First-principles data

monoclinic ordered WS₁.₇₅Se₀.₂₅ (Pm), under biaxial strain of -2.4% in the (001) plane by MACE-MPA-0+D3(BJ) (machine-learned potential) -> average volume per atom 18 Å3/atom
W5Mo2 (Fmmm), +2.4% uniaxial strain along [010] by r²SCAN -> average volume per atom 16 Å3/atom
orthorhombic LiLaPbP₂ (Pmmm) by vdW-DF-cx -> average volume per atom 22 Å3/atom
hexagonal ordered In₀.₅Al₀.₅N (P6̄m2) by r²SCAN -> average volume per atom 13 Å3/atom
hexagonal Mg₂MoN₂F (P6̄m2) by PET-MAD-S 1.6 (machine-learned potential) -> average volume per atom 11 Å3/atom
rhombohedral InGaAsSb (R3m) by MACE-MPA-0 (machine-learned potential) -> average volume per atom 30 Å3/atom
orthorhombic ScNbGa₂Sb₂ (Amm2), under biaxial strain of +1.6% in the (001) plane by PBEsol -> average volume per atom 20 Å3/atom
rock salt VN (Fm3̄m) by LDA -> average volume per atom 8 Å3/atom; vs measured: volume = 8.82 Å³/atom (293 K, diffraction)
zinc-blende GaBi (F-43m) by PBE -> average volume per atom 33 Å3/atom
TlGaSb2 (P4/mmm) by SCAN -> average volume per atom 26 Å3/atom
rhombohedral MgBr₂ (R3̄m) by PBE+D3(BJ) -> average volume per atom 26 Å3/atom
orthorhombic ordered Hf₀.₂₅Zr₀.₇₅O₂ (C222) by PBE -> average volume per atom 15 Å3/atom
cubic TaMo (Pm3̄m) by PBE -> average volume per atom 17 Å3/atom
orthorhombic KAsO₂ (Pbcm), under biaxial strain of +1% in the (100) plane by MACE-MPA-0 (machine-learned potential) -> average volume per atom 20 Å3/atom; vs measured: unstrained KAsO2 (Pbcm): volume = 18.03 Å³/atom (diffraction)
M-YTaO₄ by PBE -> average volume per atom 12 Å3/atom; vs measured: YTaO4 (P2/c): volume = 12.25 Å³/atom (diffraction)
CaTaNbO6 (F-43m) by PBEsol -> average volume per atom 13 Å3/atom
AlB2-type YB₂ (P6/mmm) by LAK -> average volume per atom 12 Å3/atom; vs measured: volume = 11.98 Å³/atom (diffraction)
rhombohedral Bi₄CrCo₃O₁₂ (R3) by PBE+U -> average volume per atom 13 Å3/atom
Co3NiSi8 (Cmmm) by GFN1-xTB (tight binding) -> average volume per atom 14 Å3/atom
monoclinic TiPtSi₂ (P2₁/m), under biaxial strain of +2.25% in the (001) plane by PBE -> average volume per atom 16 Å3/atom
orthorhombic ordered HgS₀.₅Se₀.₅ (Pmc2₁) by PET-OMat-S (machine-learned potential) -> average volume per atom 29 Å3/atom
hexagonal LaYRh₆Al₄ (P6/mmm) by rev-vdW-DF2 -> average volume per atom 17 Å3/atom
In5AlAs2Sb4 (P3m1) by PBEsol -> average volume per atom 32 Å3/atom
hexagonal ordered Ta₀.₂₅Nb₀.₇₅N (P6̄m2) by PET-OMAD-S (machine-learned potential) -> average volume per atom 11 Å3/atom
trigonal ordered Ga₀.₅Al₀.₅N (P3m1), ordering with P3m1 symmetry, 33% of pairs unlike by PBE -> average volume per atom 11 Å3/atom
rock salt InSe (Fm3̄m) by SevenNet-l3i5 (machine-learned potential) -> average volume per atom 26 Å3/atom
monoclinic LaScTiBiO₆ (Pm) by RPBE -> average volume per atom 15 Å3/atom
trigonal HfPtS₂Se₂ (P3m1), +2% uniaxial deformation along [11̄00] by r2SCAN+D3(BJ) -> average volume per atom 23 Å3/atom
B20 NiSi (P213) by MACE-MPA-0 (machine-learned potential) -> average volume per atom 11 Å3/atom; vs measured: NiSi (Pnma): volume = 12.09 Å³/atom (diffraction)
Ni2Cu3Al3 (C2/m), +1.5% biaxial strain in the (010) plane by PET-OMAD-S (machine-learned potential) -> average volume per atom 12 Å3/atom
trigonal TaMoS₃Se (P3m1) by PBE+D3(BJ) -> average volume per atom 19 Å3/atom
C49 TiSi₂ by MACE-MPA-0 (machine-learned potential) -> average volume per atom 14 Å3/atom; vs measured: TiSi2 (Fddd): volume = 14.14 Å³/atom (diffraction)